Computed values

[GGA-PBEsol] AgNa5Te3 in #119: volume per atom = 29.7 A^3/atom
[HSE] lutetium disilicate in #12: formation energy from the elements = -3.35 eV atom⁻¹
[r²SCAN] Li7O2BrCl2 in #139: density = 2.48 g/cm³, decomposition energy ΔE_d (compound minus competing phases) = 27 meV/atom, crystal binding energy relative to isolated atoms = 3.67 eV atom⁻¹
[r²SCAN] NaN in Immm: density = 2.12 g/cm³, decomposition energy ΔE_d (compound minus competing phases) = 19 meV/atom, crystal binding energy relative to isolated atoms = 3.02 eV atom⁻¹
[r²SCAN+rVV10] Cu3AcSr2O6 in #12: median-to-maximum ratio of the plasma frequencies along the three principal axes = 0.99
[r²SCAN, for the best-conducting or the mean polarisation] Sn2SbTe in #166: ħω_p of the lowest plasmon (most conductive polarisation or polarisation average) = 15.12 eV
[r²SCAN] GaFeN2 in #122: net magnetic moment μ = 0.00 μB/atom
[r²SCAN] dibarium titanate in #63: volume per atom = 15.4 A^3/atom [expt.: Ba2TiO4 (P21/c): volume = 17.61 Å³/atom (diffraction)]
[r²SCAN+rVV10] Tl3AsS3 in #160: largest principal effective mass of holes = 1.27 m₀, separation ΔE between the top valence band and the next lower band at the hole band edge = 0.00 eV, minimum CB to CB+1 separation ΔE_min around the CBM = 0.93 eV, minimum splitting between the top two valence bands near the VBM = 0.00 eV, average effective mass of the heavier carrier = 0.71 m₀
[DD-r²SCANH with spin-orbit coupling] Al2PbS4 in #97: calculated electronic band gap = 2.62 eV
[RPBE] Pb2MgCa in #225, compare: mixture: volume V from the Hammer–Hansen–Nørskov functional (RPBE) = 29.65 A^3/atom, ΔE_f (RPBE) = -0.262 eV atom⁻¹
[r²SCAN+D4] ferroelectric lithium metaniobate: net magnetic moment μ = 0.00 μB/atom
[r²SCAN] Cd2Pt2Sr in #123: net magnetic moment μ = 0.00 μB/atom
[GGA-PBE] Ni2RhSb in P4/mmm: net magnetic moment μ = 0.00 μB/atom
[r²SCAN] Cd2ZrSc in #221: maximum on-site magnetic moment = 0.28 μ_B, saturation magnetic polarisation J_s = 0.07 T, unsigned degree of spin polarisation at E_F = 18 %
[r²SCAN] NaI in Fm-3m: density = 3.69 g/cm³, decomposition energy ΔE_d (compound minus competing phases) = -795 meV/atom, crystal binding energy relative to isolated atoms = 2.65 eV atom⁻¹ [expt.: density = 3.67 g/cm³ (undoped), cohesive energy = 120.8 kcal/mol (298 K)]
[r²SCAN] Ac3Na13C2P2 in #123: formation energy from the elements = -0.33 eV atom⁻¹
[r²SCAN] CaNaBO3 in #198: static dielectric constant ε_0 = 7.2
[GGA-PBEsol] PtCaGe in #198: resistivity of a square wire of width 8 nm at 300 K = 72.9 μΩ-cm
[HSE] germanium(IV) oxide in #205: calculated electronic band gap = 3.06 eV [expt.: GeO2 (rutile, P42/mnm): band gap = 4.6 eV]
[r²SCAN] MoBiYO6 in #29: static dielectric constant ε_0 = 21.3
[HSE06+D3] trichlorotriazine in #15: calculated electronic band gap = 5.29 eV
[r²SCAN] Na7Hf6F31 in R-3: ion-clamped dielectric constant = 2.35, frequency of the lowest-lying optical mode = -104 cm^-1, highest Γ-point phonon frequency including LO–TO splitting = 613 cm^-1, refractive index for light polarised along the slowest principal axis = 1.53, largest principal Born effective charge of Hf = 5.20 e
[r²SCAN+rVV10] PdMgCl5 in #2: density = 3.23 g/cm³, crystal binding energy relative to isolated atoms = 3.13 eV atom⁻¹
[r²SCAN] CaBaP in #62: density = 3.87 g/cm³, crystal binding energy relative to isolated atoms = 3.49 eV atom⁻¹
[r²SCAN+rVV10] PbBaI in #129: net magnetic moment μ = 0.00 μB/atom
[GW (G₀W₀@r²SCAN)] KGe3TaO9 in P-6c2: calculated electronic band gap = 6.56 eV
[GGA-PBEsol] Tc5SiB2 in #140, wavelength: 633, thickness: 10: smallest principal plasma frequency ħω_p = 3.14 eV, median-to-maximum ratio of the plasma frequencies along the three principal axes = 0.89, R(633 nm) = 61 %, plasmonic quality factor −ε_1/ε_2 at 633 nm = 0.26, CIELAB lightness = 81, a* (CIE 1976 L*a*b*) = 0.00
[HSE] cubic zirconium oxide sulfide: calculated electronic band gap = 3.54 eV
[GGA-PBEsol] LuYSb2 in R-3m: resistivity of a square wire of width 8 nm at 300 K = 75.5 μΩ-cm
[r²SCAN+rVV10] Ra2CaCl6 in Immm: frequency of the lowest-lying optical mode = 49 cm^-1, frequency of the highest phonon mode = 234 cm^-1
[rev-vdW-DF2] BeICl in #15: net magnetic moment μ = 0.00 μB/atom